With r2SCAN+rVV10, we obtain for Ba(OH)2·2H2O [Cm] a cell volume per atom of 9.4 Å3/atom.

Calculations on KYSiS4 [P21] with HSEsol yield a cell volume per atom of 24.2 Å3/atom.

Calculations on PdHfSe2 [P-3m1] with r2SCAN+rVV10 yield a cell volume per atom of 19.4 Å3/atom.

With r2SCAN, we obtain for tetragonal yttrium orthoniobate [I41/a] a cell volume per atom of 12.4 Å3/atom. In experiments on YNbO4 (C2/c), the volume is 12.36 Å³/atom (diffraction).

With r2SCAN+U, we obtain for Na2Mn5Ge2O10 [C2] a cell volume per atom of 13.8 Å3/atom.

Calculations on CsTaTe3 [P63/mmc] with r2SCAN yield a cell volume per atom of 37.3 Å3/atom.

With r2SCAN, we obtain for Na7Pd3Pb5 [P31m] a cell volume per atom of 26.9 Å3/atom.

With PBE, we obtain for delafossite copper tantalum nitride a cell volume per atom of 12.6 Å3/atom. As measured, it has a volume of 12.38 Å³/atom (293 K, diffraction).

With PBE, we obtain for Ti2VSi [Fm-3m] a cell volume per atom of 14.7 Å3/atom.

Calculations on sodium trithiophosphate [Cmc21] with r2SCAN yield a cell volume per atom of 20.2 Å3/atom. When Na3POS3 (Cmc21) is measured, the volume is 20.36 Å³/atom (diffraction).

With r2SCAN, we obtain for LiAlW2O8 [P2] a cell volume per atom of 13.4 Å3/atom.

Calculations on vanadium(IV) oxide [P6122] with r2SCAN+U yield a cell volume per atom of 24.2 Å3/atom. In the lab, VO2 (P21/c) shows a volume of 9.84 Å³/atom (diffraction).

With PBE, we obtain for Ti3Mo2C5 [R-3m] a cell volume per atom of 10.2 Å3/atom.

Calculations on La3Co2N4 [I4/mmm] with r2SCAN yield a cell volume per atom of 16.6 Å3/atom.

With r2SCAN+U, we obtain for lead(II) orthovanadate [R-3m] a cell volume per atom of 14.5 Å3/atom. When Pb3V2O8 (R-3m) is measured, the volume is 16.27 Å³/atom (diffraction).

With r2SCAN+rVV10, we obtain for HfSnCl6 [P312] a cell volume per atom of 29.6 Å3/atom.